| crystal | symmetry | case | theory | result | measured |
|---|---|---|---|---|---|
| CsFeS2 | Immm | +1% uniaxial strain along [010] | DFT-PBEsol | largest spin moment on one atom 3.093 μB | - |
| CrSBr (chromium sulfide bromide) | - | two-dimensional (2D) nanosheet, uniaxial strain of +2.4% in the sheet plane, transverse to the shortest primitive vector, no Poisson relaxation | DFT-HSE06 | largest spin moment on one atom 2.884 μB | - |
| EuCrPb$_{3}$ | Pbcm | - | PBE+U | largest spin moment on one atom 6.780 μB | - |
| Cr$_{2}$OSeBr$_{2}$ | Pmm2 | - | DFT-PBE | largest spin moment on one atom 3.448 μB | - |
| In$_{2}$MnFeO$_{6}$ | P$\bar{6}$m2 | sheared by +2.25% between the [0001] and [1$\bar{1}$00] axes | DFT (LDA) | largest spin moment on one atom 4.072 μB | - |
| LaYNi$_{2}$O$_{6}$ | Pmc2$_{1}$ | - | PBE+U | largest spin moment on one atom 1.420 μB | - |
| VSe$_{2}$ (vanadium diselenide) | - | two-dimensional (2D) nanosheet, -1% in-plane biaxial strain | DFT-PBE | largest spin moment on one atom 0.984 μB; energy relative to the unstrained cell 2.397 meV/atom; mean in-plane stress, positive in tension -1.154 N/m | - |
| CuAlCr4S8 | F-43m | +0.75% biaxial strain in the (001) plane | DFT-PBE | largest spin moment on one atom 2.674 μB; energy relative to the unstrained cell 0.879 meV/atom; mean in-plane stress, positive in tension 1.056 GPa | unstrained CuAlCr4S8 (F-43m): ordered moment = 2.2 μB (for Cr, 2 K, powder neutron diffraction) |
| Cd2MnNb2O8 | C2/c | - | DFT-r2SCAN | largest spin moment on one atom 4.540 μB | - |
| Na$_{2}$CoCrF$_{7}$ | C2/m | - | PBE+U | largest spin moment on one atom 2.940 μB | - |
| NiClBr | - | two-dimensional (2D) nanosheet | DFT-PBE | largest spin moment on one atom 1.419 μB; mean in-plane Young's modulus of the sheet 44.98 N/m | - |
| Ni2Cu13Sb12 | C2 | - | DFT-PBE | largest spin moment on one atom 0.000 μB | - |
| YMn4Ni | No. 63 | - | DFT-PBE | largest spin moment on one atom 3.500 μB | - |
| CdNiFe4O8 | R3m | with the lattice vectors of MgNiFe4O8 | LAK | largest spin moment on one atom 4.173 μB | - |
| K2NiF4 | I4/mmm | +3.38% shear strain between [100] and [001] | LDA+U | largest spin moment on one atom 1.714 μB | unstrained K2NiF4 (K2NiF4 type, I4/mmm): ordered moment = 2 μB (for Ni) |
| Fe$_{5}$Co$_{8}$C$_{4}$ | Cmmm | - | DFT-PBE | largest spin moment on one atom 2.860 μB | - |